{"compound": "Cd2ClI3", "space_group": "R-3m", "system": "2D sheet, 2 layers thick", "method": "SevenNet-l3i5+D3(BJ) (machine-learned potential)", "cleaving energy [J/m2]": 0.2}
{"compound": "PbSSeSn", "space_group": "P3m1", "system": "As-for-Se substitution, 1 out of 9", "method": "rev-vdW-DF2", "density of states N(E) averaged over approximately EF ± 0.4 eV [states/eV per atom]": 0.132}
{"compound": "full-Heusler Co2FeSi(110) surface", "system": "d_slab = 3.9 Å", "method": "r2SCAN", "total magnetic moment per atom [μB per atom]": 1.5}
{"compound": "Ga3InS4", "space_group": "P3m1", "system": "Zn-for-Ga substitution (site 1 of 3), 1 out of 12", "method": "LDA", "remark": "doubtful", "total magnetic moment per cell [μ_B]": 0.473, "largest local spin magnetic moment μ_spin [μ_B]": 0.086}
{"compound": "BInP2(11-20) surface", "space_group": "R3m", "system": "d_slab = 3.6 Å", "method": "PET-MAD-S 1.6 (machine-learned potential)", "γ_surf [J/m2]": 0.2}
{"compound": "PbWO4", "space_group": "C2/c", "method": "PBE", "calculated max. energy gap near EF [eV]": 3.054, "calculated ε(lowest unoccupied) − ε(highest occupied) [eV]": 3.054, "experiment": "PbWO4 (I41/a): band gap 4.7 eV (thermoluminescence and photocurrent)"}
{"compound": "LaNbO4(001) surface", "space_group": "I41/a", "system": "d_slab = 11.7 Å", "method": "PBE", "ionization potential (IP) [eV]": 6.9}
{"compound": "CsRbSnBr2I4", "space_group": "Cm", "method": "PBE", "remark": "doubtful", "harmonic average of the effective mass of holes over crystal directions [m₀]": 1.432}
{"compound": "GeS7SeSn3", "space_group": "P3m1", "method": "PET-OMAD-S+D3(BJ) (machine-learned potential)", "formation energy from the elements [eV/atom]": -0.5}
{"compound": "NaMoO2", "space_group": "R-3m", "system": "(11-20) surface, 7.1 Å film", "method": "PBEsol", "work function Φ [eV]": 2.5}
{"compound": "MgPb(100) surface", "space_group": "Pmma", "system": "d_slab = 8.0 Å", "method": "PBEsol", "work function Φ [eV]": 3.8}
{"compound": "C2NbTa(11-20) surface", "space_group": "P-6m2", "system": "d_slab = 9.2 Å", "method": "PBE", "mean NN distance [Å]": 2.166, "film thickness (nucleus to nucleus) [Å]": 7.521, "shortest interatomic distance [Å]": 2.030}